| crystal | symmetry | case | functional | remark | result | experimental value |
|---|---|---|---|---|---|---|
| orthorhombic Si4CGe3 | Amm2 | uniaxially strained by +3% along [100] | DFT (PBEsol) | - | density of states N(E) averaged over approximately EF ± 0.2 eV 0.137 states/eV per atom | - |
| trigonal TiMoN2 | P3m1 | - | DFT (PBE) | - | density of states N(E) averaged over approximately EF ± 0.2 eV 0.423 states/eV per atom; average electron speed at the Fermi level 2.461 10⁵ m/s | - |
| cubic cobalt (Co) | Fm-3m | - | DFT (PBEsol) | - | density of states N(E) averaged over approximately EF ± 0.2 eV 1.116 states/eV per atom; average electron speed at the Fermi level 3.887 10⁵ m/s; spin polarisation of the electronic states near the Fermi level -73.30 %; G_VRH 121.3 GPa; aggregate Young's modulus Y (VRH) 312.8 GPa; C11 346.3 GPa | Young's modulus = 199.7 GPa (β (fcc), 298 K), C11 = 225 GPa (298 K); Co (P63/mmc): shear modulus = 76.5 GPa |
| orthorhombic ordered Ta0.5Nb0.5As0.5P0.5 | Imm2 | +2.4% biaxial strain in (001), no Poisson relaxation | DFT (PBE) | - | density of states N(E) averaged over approximately EF ± 0.2 eV 0.192 states/eV per atom; energy relative to the unstrained structure 25.32 meV per atom; average in-plane normal stress (+ tensile, − compressive) 9.739 GPa | - |
| cubic MnFeNi6 | Fm-3m | - | DFT-LDA | - | density of states N(E) averaged over approximately EF ± 0.2 eV 0.868 states/eV per atom; spin polarisation of the electronic states near the Fermi level -23.00 %; max. atomic spin moment ms 3.078 μB | - |
| L12 Ni3Fe | Pm-3m | - | AM05 | - | density of states N(E) averaged over approximately EF ± 0.2 eV 0.728 states/eV per atom; average electron speed at the Fermi level 3.278 10⁵ m/s; spin polarisation of the electronic states near the Fermi level -58.42 %; max. atomic spin moment ms 2.756 μB | ordered moment = 2.97 μB (Cu3Au type (L1_2), for Fe, 298 K, neutron diffraction and magnetization) |
| orthorhombic MnCoTe2 | Pmma | -3% isotropic strain within the (001) plane | WC | - | density of states N(E) averaged over approximately EF ± 0.2 eV 0.796 states/eV per atom; spin polarisation of the electronic states near the Fermi level -1.56 %; max. atomic spin moment ms 2.221 μB | - |
| monoclinic WTi3Si2Ge2 | Pm | -3.6% biaxial strain in (001), no Poisson relaxation | r2SCAN meta-GGA | doubtful: the average over energy may be far from the value at the Fermi level itself, and can even change the other way | density of states N(E) averaged over approximately EF ± 0.2 eV 0.408 states/eV per atom | - |
| CrAl3 | Pm-3m | - | r2SCAN meta-GGA | - | density of states N(E) averaged over approximately EF ± 0.2 eV 0.304 states/eV per atom; average electron speed at the Fermi level 6.880 10⁵ m/s; spin polarisation of the electronic states near the Fermi level -1.18 %; max. atomic spin moment ms 3.064 μB | - |
| rhombohedral ordered NiGe0.25Si0.75 | R3 | -1% isotropic strain within the (0001) plane | DFT (PBE) | - | density of states N(E) averaged over approximately EF ± 0.2 eV 0.369 states/eV per atom; energy relative to the unstrained structure 1.814 meV per atom; average in-plane normal stress (+ tensile, − compressive) -2.436 GPa | - |
| HfPdSe4 | P2/m | +3% biaxial strain in the (100) plane | DFT (PBE) | doubtful | density of states N(E) averaged over approximately EF ± 0.2 eV 0.227 states/eV per atom | - |
| L10 FePt | P4/mmm | - | PBE+rVV10L | - | density of states N(E) averaged over approximately EF ± 0.2 eV 0.662 states/eV per atom; average electron speed at the Fermi level 5.079 10⁵ m/s; spin polarisation of the electronic states near the Fermi level -39.59 %; max. atomic spin moment ms 2.925 μB | ordered moment = 2.8 μB (for Fe, by neutron diffraction, on a bulk sample) |
| trigonal SnSi2CGe2 | P3m1 | under an applied pressure of 8 GPa | DFT-LDA | - | density of states N(E) averaged over approximately EF ± 0.2 eV 0.359 states/eV per atom | - |
| orthorhombic manganese disulfide (MnS2) | Pnnm | - | DFT (PBEsol) | not the ground state; doubtful | density of states N(E) averaged over approximately EF ± 0.2 eV 0.307 states/eV per atom; spin polarisation of the electronic states near the Fermi level -15.11 % | - |
| LaNiSi | I41md | -3% biaxial strain in the (001) plane | DFT (PBEsol) | - | density of states N(E) averaged over approximately EF ± 0.2 eV 0.762 states/eV per atom | - |
| gamma-TiH | P42/mmc | - | TPSS | - | density of states N(E) averaged over approximately EF ± 0.2 eV 0.535 states/eV per atom; average electron speed at the Fermi level 2.629 10⁵ m/s | - |
| monoclinic VPtTe4 | P2/m | +2% isotropic strain within the (001) plane | DFT-LDA | - | density of states N(E) averaged over approximately EF ± 0.2 eV 0.694 states/eV per atom; spin polarisation of the electronic states near the Fermi level 54.73 %; max. atomic spin moment ms 1.640 μB | - |
| cubic PtAg3 | Pm-3m | - | r2SCAN meta-GGA | - | density of states N(E) averaged over approximately EF ± 0.2 eV 0.290 states/eV per atom; average electron speed at the Fermi level 9.726 10⁵ m/s | - |
| ZrS2 | Fm-3m | - | DFT-LDA | doubtful | density of states N(E) averaged over approximately EF ± 0.2 eV 0.224 states/eV per atom | - |
| HfPtSe10 | - | sheet, on the lattice of HfZrSe10 | DFT (PBEsol) | - | density of states N(E) averaged over approximately EF ± 0.2 eV 0.659 states/eV per atom | - |
| rhombohedral ordered Hf0.4Zr0.6N | R-3m | - | PW91 | - | density of states N(E) averaged over approximately EF ± 0.2 eV 0.339 states/eV per atom | - |
| tetragonal SrBi2TiO6 | P4/mmm | - | DFT-LDA | - | density of states N(E) averaged over approximately EF ± 0.2 eV 0.837 states/eV per atom; spin polarisation of the electronic states near the Fermi level 82.09 %; max. atomic spin moment ms 1.721 μB | - |
| orthorhombic Ni2GaBi | Pmn21 | +1.6% biaxial strain in (001), no Poisson relaxation | revPBE | - | density of states N(E) averaged over approximately EF ± 0.2 eV 0.630 states/eV per atom | - |
| rhombohedral ordered In0.5GaAl0.5Se3 | R3 | - | RPBE | doubtful | density of states N(E) averaged over approximately EF ± 0.2 eV 0.011 states/eV per atom | - |
| tetragonal Nb4CN2 | I4/mmm | +1.5% isotropic strain within the (001) plane | r2SCAN meta-GGA | - | density of states N(E) averaged over approximately EF ± 0.2 eV 0.449 states/eV per atom; energy relative to the unstrained structure 10.24 meV per atom; average in-plane normal stress (+ tensile, − compressive) 8.710 GPa | - |
| cubic NiGeAs | F-43m | - | DFT (PBE) | - | density of states N(E) averaged over approximately EF ± 0.2 eV 0.573 states/eV per atom; average electron speed at the Fermi level 6.184 10⁵ m/s; C11 149.4 GPa; C12 84.44 GPa; C44 -6.52 GPa | - |
| trigonal strontium disilicide (SrSi2) | P-3m1 | - | WC | - | density of states N(E) averaged over approximately EF ± 0.2 eV 0.223 states/eV per atom; average electron speed at the Fermi level 6.282 10⁵ m/s; G_VRH 34.71 GPa; aggregate Young's modulus Y (VRH) 86.72 GPa; C11 128.2 GPa; C12 48.14 GPa | - |
| CdTiBi2 | R-3m | - | r2SCAN meta-GGA | - | density of states N(E) averaged over approximately EF ± 0.2 eV 0.636 states/eV per atom; average electron speed at the Fermi level 5.672 10⁵ m/s | - |
| cubic Ge7C | P-43m | +3% biaxial strain in (001), no Poisson relaxation | AM05 | - | density of states N(E) averaged over approximately EF ± 0.2 eV 0.103 states/eV per atom | - |
| cubic Mn3AlC | Pm-3m | - | revPBE | - | density of states N(E) averaged over approximately EF ± 0.2 eV 0.739 states/eV per atom; spin polarisation of the electronic states near the Fermi level -41.73 %; max. atomic spin moment ms 1.342 μB | ordered moment = 1.25 μB (perovskite type, for Mn) |
| rhombohedral Mn2OSe | R-3m | - | BLYP | doubtful | density of states N(E) averaged over approximately EF ± 0.2 eV 0.018 states/eV per atom | - |
| orthorhombic Ag4Cu3Al | Pmm2 | +3% isotropic strain within the (100) plane | r2SCAN+D3(BJ) | - | density of states N(E) averaged over approximately EF ± 0.2 eV 0.314 states/eV per atom | - |